First-principles data

Compound; Space group; Case; Method; Remark; Result; experiment
HfRh2Pt; P4/mmm; -; HSE12; -; lowest q = 0 optical phonon frequency ν_opt (minus sign if imaginary) 127.4 1/cm; -
β-diplatinum silicide; -; -; PET-OMat-S (machine-learned potential); without LO-TO splitting; highest optical phonon frequency at Γ 380 1/cm; -
Pb2MgS3; Immm; -; PBEsol; -; lowest q = 0 optical phonon frequency ν_opt (minus sign if imaginary) -69.89 1/cm; -
Sn2CdZnP2As2; C2; -; HSE06; -; ΔEf -0.22 eV per atom; -
Ni2LaZnAs2; P-3m1; in the MgLaNi2As2 lattice; PBEsol; -; "density of states N(E) averaged over approximately EF ± 0.2 eV 0.640 states/eV per atom; polarization-averaged intraband plasma energy 3.295 eV; ωp (basal plane) 3.377 eV; intraband plasma energy for polarisation parallel to the c axis 3.125 eV; ρ × λ (directional average) 15.96 10⁻¹⁶ Ω m²; bulk resistivity × MFP, basal plane 15.65 10⁻¹⁶ Ω m²"; -
InAl2; C2/m; -; PET-OMat-S (machine-learned potential); -; V/N 20.6 Å^3/atom; -
HfPtNiZn; F-43m; +2% biaxial strain in the (111) plane; LDA; -; "density of states N(E) averaged over approximately EF ± 0.2 eV 0.567 states/eV per atom; mean magnitude of the group velocity on the Fermi surface 5.003 10⁵ m/s; total energy per atom referenced to zero strain 9.868 meV atom⁻¹; average in-plane stress (σxx + σyy)/2 (tensile > 0) 5.487 GPa"; -
Sc2CS; R3m; biaxially strained by +2% in the (0001) plane, cell otherwise fixed; r2SCAN; -; "mean nearest-neighbor separation 2.444 Å; minimum first-shell distance around Sc 2.352 Å; longest Sc–X distance (X = first-shell neighbor) 2.384 Å"; -
ScTiRuFe; F-43m; -; rSCAN; doubtful; "density of states N(E) averaged over approximately EF ± 0.2 eV 0.855 states/eV per atom; mean magnitude of the group velocity on the Fermi surface 3.474 10⁵ m/s; spin polarization around the Fermi energy -62.27 %; largest atomic spin magnetic moment 1.674 Bohr magnetons"; -
SnPb2I6; C2/m; -; DD-r2SCANH; -; theoretical band gap 3.12 eV; -
ordered Cd0.8Mg0.2Se; I-4m2; in the Cd4MgS5 lattice; DD-RSH-CAM; -; theoretical band gap 2.67 eV; -
AgPt6Sb; Fm-3m; -; PBEsol; -; "density of states N(E) averaged over approximately EF ± 0.2 eV 0.743 states/eV per atom; G_Hill 57.71 GPa; Young's modulus E in the Hill approximation 159.9 GPa; second-order elastic constant C11 287.3 GPa; second-order elastic constant C12 204.2 GPa; second-order elastic constant C44 71.97 GPa"; -
Al5CuTi2; P4/mmm; -; mBEEF; -; density of states N(E) averaged over approximately EF ± 0.2 eV 0.897 states/eV per atom; -
Mg2La2Au2Si3Ge; C2; -; HSE06; -; theoretical band gap 0.00 eV; -
ZrSc2Ba3O9; P-3m1; under biaxial strain of +3% in the (11-20) plane; HSEsol+SOC; -; V/N 14.7 Å^3/atom; -
AgAl; Cmme; -; r2SCAN; -; "λ 0.329; electron mean free path (EMFP) at room temperature 14.16 nm"; -
Tl2Se (thallous selenide); P-3m1; -; PBEsol; -; density of states N(E) averaged over approximately EF ± 0.2 eV 0.082 states/eV per atom; -
Mg2Pb3S3Se2; R-3m; +2% biaxial strain in the (10-10) plane; MACE-MPA-0 (machine-learned potential); -; lowest q = 0 optical phonon frequency ν_opt (minus sign if imaginary) 15.78 1/cm; -
NbIr3; Pm-3m; +0.75% biaxial strain in the (001) plane; SevenNet-l3i5 (machine-learned potential); -; lowest q = 0 optical phonon frequency ν_opt (minus sign if imaginary) 92.93 1/cm; -
211 MAX phase AlZr2C; -; -; BEEF-vdW; -; V/N 17.4 Å^3/atom; -
Li3As (trilithium arsenide); Fm-3m; -; r2SCAN; -; V/N 14.1 Å^3/atom; Li3As (P63/mmc): volume = 16.27 Å³/atom (diffraction)
AuNCO; Cmcm; -; TPSSh; -; theoretical minimum vertical band gap 2.010 eV; -
TaWMoAs3; R3; -; PET-OMat-S (machine-learned potential); -; "G_Hill 107.9 GPa; Young's modulus E in the Hill approximation 270.8 GPa; second-order elastic constant C11 265.4 GPa; second-order elastic constant C12 108.6 GPa; second-order elastic constant C13 142.4 GPa; second-order elastic constant C33 380.2 GPa"; -
SnSi2Ge3; I-4m2; -; r2SCAN; doubtful; average electron effective mass 0.22 m₀; -
MgSnAs2; Pna21; -; LDA; -; hole effective mass (harmonic mean over directions) 0.173 m₀; -
Ca4CsAs3; P4/mmm; -; PET-OMAD-S (machine-learned potential); -; V/N 34.5 Å^3/atom; -
MgHfO3; R-3; -; HSE06; -; theoretical minimum vertical band gap 6.763 eV; -
Cd3BeSe2Te2; Cmm2; -; r2SCAN; -; average electron effective mass 0.13 m₀; -
SnAu2Cu2Sc; Imm2; -; r2SCAN+SOC; -; density of states N(E) averaged over approximately EF ± 0.4 eV 0.496 states/eV per atom; -
RhLiS2; R-3m; -; HSE06; -; ΔEf -0.97 eV per atom; -
SnS2 (tin(IV) sulfide); Pa-3; -; HSE06; -; V/N 26.4 Å^3/atom; -
AuScOSe; Cmme; -; PBEsol; -; V/N 16.7 Å^3/atom; -